Simulation summary

ordered Ge$_{0.25}$Si$_{0.75}$O$_{2}$ in Immm
functional: HSE06@PBE
calculated E$_{g}$^dir: 5.891 eV

AuCoSn$_{2}$ in P3m1
functional: PET-MAD-S 1.6 (machine-learned potential)
cell volume per atom: 19.5 Å³ per atom

rhombohedral Bi in R-3m
functional: PBE+D3(BJ)
cell volume per atom: 34.5 Å³ per atom
lab value: volume 35.38 Å³/atom (diffraction)

NaBiO2 in P21/m
functional: MACE-MPA-0 (machine-learned potential)
relative energy vs. the P4mm polymorph: -45.36 meV/atom

ordered Sn$_{0.5}$Si$_{0.5}$O$_{2}$ in R$\bar{3}$m, at 2 GPa
functional: r2SCAN+rVV10
remark: doubtful
m$_{h}$* (harmonic average over directions): 3.724 m_0

TiSi3O8 in Cmmm
functional: PW91
m$_{h}$* (harmonic average over directions): 1.549 m_0

PZT 50/50 in Amm2
functional: MACE-MPA-0+D3(BJ) (machine-learned potential)
remark: without LO-TO splitting
highest phonon wavenumber at q = 0 (without LO–TO splitting): 703 cm⁻¹

HfV in Pm-3m
functional: PBE
remark: not the ground state
calculated density: 10.40 g/cm³
mean nearest-neighbour (NN) spacing: 2.876 Å
lattice parameter a: 3.321 Å
average Hf-site bond length (8 nearest neighbors): 2.876 Å

AgCu2In in F-43m
functional: rev-vdW-DF2
heat of formation: 0.07 eV/atom

KBa$_{4}$Sb$_{3}$O in I4/mcm
functional: SevenNet-0 (machine-learned potential)
c$_{44}$: 11.08 GPa
VRH Poisson's ratio: 0.292
speed of sound (longitudinal, polycrystalline): 2.560 km s⁻¹
v$_{t}$ (polycrystal): 1.389 km s⁻¹
Debye characteristic temperature from elastic data: 138.1 K

MnRu$_{4}$ in R$\bar{3}$m, on the lattice of MnFe4
functional: PBE
density of states within about 0.2 eV of the Fermi energy: 0.853 states/eV per atom

InGaAlN$_{3}$ in P3m1
functional: GW (G0W0@PBE)
calculated E$_{g}$^dir: 2.591 eV

tungsten ditelluride, two-dimensional structure
functional: PBEsol
calculated energy gap: 1.21 eV

ZrTe2O8 in P-3m1
functional: PBE+D3(BJ)
cell volume per atom: 17.2 Å³ per atom

wurtzite Si$_{0.5}$Ge$_{0.5}$, +3.6% biaxial strain in the (0001) plane, other dimensions held
functional: vdW-DF-cx
remark: without LO-TO splitting
highest phonon wavenumber at q = 0 (without LO–TO splitting): 377 cm⁻¹
lab value: Si0.5Ge0.5 (diamond-type random alloy, Fd-3m): highest zone-centre phonon 490 cm⁻¹ (film, 300 K, Raman scattering)

MoSnSe4 in P-6m2
functional: vdW-DF-cx
density of states within about 0.2 eV of the Fermi energy: 0.339 states/eV per atom

VPt2Se4Te2 in P-3m1, at 4 GPa
functional: PBE+D3(BJ)
lattice parameter a: 3.770 Å
lattice parameter c: 14.96 Å
calculated density: 9.125 g/cm³
mean nearest-neighbour (NN) spacing: 2.560 Å
minimum first-shell coordination distance d$_{min}$ of Se: 2.546 Å
longest center-to-vertex distance in the Se coordination polyhedron: 2.550 Å

Ca$_{3}$P$_{2}$As$_{4}$Cl$_{4}$ in P3m1
functional: rev-vdW-DF2
calculated density: 3.357 g/cm³
mean nearest-neighbour (NN) spacing: 2.500 Å
lattice parameter a: 6.080 Å
lattice parameter c: 9.635 Å
d$_{avg}$ (Ca site to first-shell neighbours): 2.875 Å

ordered Ru$_{2}$Ge$_{0.5}$Si$_{0.5}$ in P$\bar{6}$m2
functional: PET-OMat-S (machine-learned potential)
heat of formation: -0.02 eV/atom

BeZnSeTe in P3m1, +1.5% biaxial strain in the (0001) plane
functional: PBE+D3(BJ)
E$_{strain}$: 3.736 meV/atom
mean in-plane stress σ$_{∥}$ (positive = tensile): 1.959 GPa

beta-molybdenum disilicide, +1.2% biaxial strain in the (0001) plane
functional: PET-OMAD-S (machine-learned potential)
lowest optical phonon frequency at Γ (imaginary shown as negative): 181.3 cm⁻¹

Ba2TiVO6 in P4/mmm
functional: PBE
lattice parameter a: 5.649 Å
lattice parameter c: 3.982 Å
calculated density: 6.135 g/cm³
mean nearest-neighbour (NN) spacing: 2.148 Å

ordered Mg$_{0.75}$Zn$_{0.25}$O in Cmmm
functional: PBEsol
cell volume per atom: 9.4 Å³ per atom

Be4MnZn in F-43m
functional: PBE
calculated density: 4.547 g/cm³
mean nearest-neighbour (NN) spacing: 2.266 Å
lattice parameter a: 6.113 Å
average Mn-site bond length (16 nearest neighbors): 2.560 Å

PbCd2F6 in I4/mmm, -1.5% biaxial strain in the (001) plane
functional: PBE
E$_{strain}$: 3.572 meV/atom
mean in-plane stress σ$_{∥}$ (positive = tensile): -2.283 GPa

fcc platinum
functional: GFN1-xTB (tight binding)
cell volume per atom: 17.3 Å³ per atom
lab value: volume 15.08 Å³/atom (diffraction)

defect chalcopyrite cadmium gallium selenide
functional: GLLB-SC
calculated E$_{g}$^dir: 2.375 eV
lab value: smallest direct gap 2.5 eV (direct, photoconductivity)

NbFeCoSi in F$\bar{4}$3m, -1.5% uniaxial strain along [110]
functional: PBEsol
calculated energy gap: 0.00 eV

ZnCdSSe in Pm, +2% uniaxial strain along [010], other dimensions held
functional: HSE06@PBE
calculated E$_{g}$^dir: 1.818 eV
lab value: Cd0.5Zn0.5S0.5Se0.5 (wurtzite, P63mc): band gap 2.43 eV (film, 300 K, optical transmission)

NaLaSn$_{2}$O$_{6}$ in Imm2, at 12 GPa
functional: PBEsol+D3(BJ)
remark: doubtful: it includes the strain energy of another functional's geometry
enthalpy difference with respect to the P4/mmm structure: -65.44 meV/atom

Ga$_{5}$AlP$_{3}$As$_{3}$ in Pmm2, +2% uniaxial strain along [001]
functional: HSE06@PBE
calculated energy gap: 1.92 eV

orthorhombic platinum monogermanide, +0.8% biaxial strain in the (001) plane
functional: LDA
density of states within about 0.2 eV of the Fermi energy: 0.250 states/eV per atom